{"compound": "Pb3SnTi2O9", "space_group": "P4/mmm", "method": "MACE-MPA-0 (machine-learned potential)", "remark": "without LO-TO splitting", "highest-frequency Γ mode without LO–TO splitting [cm⁻¹]": 743}
{"compound": "spinel cadmium aluminum oxide", "space_group": "Fd-3m", "method": "LDA", "remark": "without LO-TO splitting", "highest-frequency Γ mode without LO–TO splitting [cm⁻¹]": 788}
{"compound": "B2 titanium nickelide", "method": "PBE", "remark": "without LO-TO splitting", "highest-frequency Γ mode without LO–TO splitting [cm⁻¹]": 203}
{"compound": "KS2Sb", "space_group": "R-3m", "method": "PBE", "remark": "without LO-TO splitting", "highest-frequency Γ mode without LO–TO splitting [cm⁻¹]": 247}
{"compound": "ZrTi2N3 (zirconium titanium nitride)", "space_group": "I4/mmm", "system": "(001) in-plane biaxial strain of +1%", "method": "PET-MAD-S 1.6 (machine-learned potential)", "remark": "without LO-TO splitting", "highest-frequency Γ mode without LO–TO splitting [cm⁻¹]": 573}
{"compound": "CsLiMoSe4", "space_group": "F-43m", "method": "PET-MAD-S 1.6 (machine-learned potential)", "remark": "without LO-TO splitting", "highest-frequency Γ mode without LO–TO splitting [cm⁻¹]": 371}
{"compound": "MgSi2 (magnesium silicide)", "space_group": "P-3m1", "method": "WC", "remark": "without LO-TO splitting", "highest-frequency Γ mode without LO–TO splitting [cm⁻¹]": 443}
{"compound": "In3AsSb2", "space_group": "Imm2", "system": "+1.5% biaxial strain in the (001) plane", "method": "PET-OMAD-S (machine-learned potential)", "remark": "without LO-TO splitting", "highest-frequency Γ mode without LO–TO splitting [cm⁻¹]": 204}
{"compound": "B2 TiZn", "space_group": "Pm-3m", "method": "BLYP", "remark": "without LO-TO splitting", "highest-frequency Γ mode without LO–TO splitting [cm⁻¹]": 193}
{"compound": "Ge3Si", "space_group": "R-3m", "method": "PBE", "remark": "without LO-TO splitting", "highest-frequency Γ mode without LO–TO splitting [cm⁻¹]": 450}
{"compound": "Al4SeS3", "space_group": "P3m1", "system": "on the lattice of Ga4SeS3", "method": "PBE+D3(BJ)", "remark": "without LO-TO splitting", "highest-frequency Γ mode without LO–TO splitting [cm⁻¹]": 486}
{"compound": "WMoSe4", "space_group": "P-6m2", "method": "GFN1-xTB (tight binding)", "remark": "doubtful: it relaxed to a cell whose proportions differ from the given one's by over 8%; without LO-TO splitting", "highest-frequency Γ mode without LO–TO splitting [cm⁻¹]": 305}
{"compound": "tetragonal platinous sulfide", "system": "(100) in-plane biaxial strain of +1.5%", "method": "GFN1-xTB (tight binding)", "remark": "without LO-TO splitting", "highest-frequency Γ mode without LO–TO splitting [cm⁻¹]": 364}
{"compound": "YSc4N5", "space_group": "R-3m", "method": "PET-OMat-S (machine-learned potential)", "remark": "without LO-TO splitting", "highest-frequency Γ mode without LO–TO splitting [cm⁻¹]": 617}
{"compound": "anatase titanium(IV) oxide", "system": "(110) in-plane biaxial strain of -2%", "method": "Buckingham (force field)", "remark": "without LO-TO splitting", "highest-frequency Γ mode without LO–TO splitting [cm⁻¹]": 846, "measured": "unstrained TiO2 (anatase, I41/amd): highest zone-centre phonon = 639 cm⁻¹ (powder, Raman)"}
{"compound": "CoPtCu2", "space_group": "P4mm", "method": "MACE-MPA-0 (machine-learned potential)", "remark": "without LO-TO splitting", "highest-frequency Γ mode without LO–TO splitting [cm⁻¹]": 227}